- Ga6InP7 (I-4m2, #119): r2SCAN ΔEf -0.49 eV/atom
- LuScIn4S8 (C2/m): r2SCAN cell volume per atom 23.9 Å^3/atom
- AuKO2 (C2/m, #12): r2SCAN (remark: doubtful: two programs disagree under PBEsol) ΔEf -0.92 eV/atom
- AgHgPTe4 (Pc): LDA effective mass of electrons 0.06 mₑ
- Al2AgS3I (Cm, #8): mTASK effective mass of electrons 0.34 mₑ
- AgCuHf2 (Cmm2, #35): PBEsol density of states within about 0.4 eV of the Fermi energy 0.512 states/eV per atom, highest zone-center phonon frequency of the computed cell 173.5 cm-1, E_mix (ref. HfCu and HfAg, both P4/nmm) 15.71 meV/atom
- GaAuSe2 (P1, #1), on the lattice of AuGaTe2: HSE06+D3(BJ) computed E_gap 1.76 eV
- CuLuO2 (R-3m, #166): HSE06 lowest zone-center optical phonon frequency (negative if imaginary) 114.8 cm-1
- WMoRuNi (Pmm2): PBEsol Poisson's ratio (Voigt–Reuss–Hill average) 0.331, longitudinal acoustic velocity (polycrystalline average) 5.770 km s⁻¹, transverse elastic wave velocity in the polycrystal 2.897 km s⁻¹, Debye temperature (elastic) 404.3 K
- Ni2TiSi2 (I4/mmm, #139): HSE06 bulk modulus B0 183 GPa
- V4W3Ta2 (P-3m1, #164): PBEsol elastic constant C33 295.8 GPa, elastic constant C44 68.45 GPa, Poisson's ratio (Voigt–Reuss–Hill average) 0.389, longitudinal acoustic velocity (polycrystalline average) 4.752 km s⁻¹, transverse elastic wave velocity in the polycrystal 2.023 km s⁻¹, Debye temperature (elastic) 277.1 K
- L12 TiNi3 (Pm-3m): PBEsol ΔEf -0.50 eV/atom; vs measured: TiNi3 (P63/mmc): formation enthalpy -168.8 kJ/mol, or -0.4374 eV/atom (298 K, direct synthesis calorimetry)
- AlCo3Ti2 (P4/mmm, #123): PBEsol density of states within about 0.2 eV of the Fermi energy 0.731 states/eV per atom, DOS spin polarization near EF 34.11 %, modulus of rigidity (Hill average) 80.17 GPa, Hill-averaged Young's modulus 209.5 GPa, elastic constant C11 259.9 GPa, elastic constant C12 140.2 GPa
- GaSiCN (P3m1, #156): r2SCAN lowest zone-center optical phonon frequency (negative if imaginary) 204.4 cm-1, κl,avg (300 K) 203.8 W m-1 K-1, in-plane (⊥ c) lattice thermal conductivity at 300 K 218.2 W m-1 K-1, c-axis κ_lat at 300 K 174.8 W m-1 K-1, isotopically pure lattice thermal conductivity κ_pure at 300 K, averaged over x, y and z 221.7 W m-1 K-1
- SnIn2Rh2 (P-3m1, #164), +3% biaxial strain in the (0001) plane, other dimensions held: HSE06 computed E_gap 0.00 eV
- Cd2MgGe3As6 (C2, #5): PBEsol cell volume per atom 24.9 Å^3/atom